Computed values

C<sub>7</sub>H<sub>3</sub>ClN<sub>2</sub>O<sub>2</sub> (P-1, #2) (at 3 GPa) was studied in r2SCAN+D3(BJ)-ATM, where its volume per atom equals 10 Å^3/atom. When C7H3ClN2O2 (P-1) at ambient pressure is measured, the volume is 12.91 Å³/atom (294 K, diffraction).
Within TM, Fe4Cd3Ge (P4/mmm) (remark: doubtful: it includes the strain energy of another functional's geometry) is found to have a ΔE<sub>f</sub> of 0.3 eV per atom.
Ti<sub>2</sub>ZnMgIr<sub>4</sub> (I4/mmm, #139) was studied in DFT-r2SCAN, where its average DOS within approximately ±0.2 eV of the Fermi level equals 0.117 states/eV per atom.
AuNaKFrTe<sub>2</sub> (P3m1, #156) was studied in DFT-r2SCAN, where its D<sub>calc</sub> equals 5.592 g/cm3, its nearest-neighbor distance averaged over all atoms equals 3.172 Å, its lattice constant a equals 4.945 Å, its c equals 10.34 Å and its ⟨d⟩ from the Na site to its 3 NNs equals 2.863 Å.
Within HSEsol, wurtzite-stannite copper zinc germanium sulfide (-0.8% uniaxial strain along [010]) is found to have a calculated E<sub>g</sub> of 1.7 eV. When unstrained Cu2ZnGeS4 (Pmn21) is measured, the band gap is 2.02 eV (300 K, polarized absorption).
Within rVV10, Nb<sub>5</sub>Te<sub>2</sub> (I4/mmm, #139) (remark: without LO-TO splitting) is found to have a maximum zone-center phonon frequency (no LO-TO splitting) of 226 1/cm.
Within DFT-PBEsol, tetragonal hafnium oxide (+0.8% uniaxial strain along [110]) is found to have a volume per atom of 11 Å^3/atom. Measurements on unstrained HfO2 (P21/c) find a volume of 11.53 Å³/atom (diffraction).
Within DFT-PBEsol, PdPt<sub>5</sub>Ti<sub>4</sub> (P4/mmm, #123) (remark: without LO-TO splitting) is found to have a maximum zone-center phonon frequency (no LO-TO splitting) of 295 1/cm.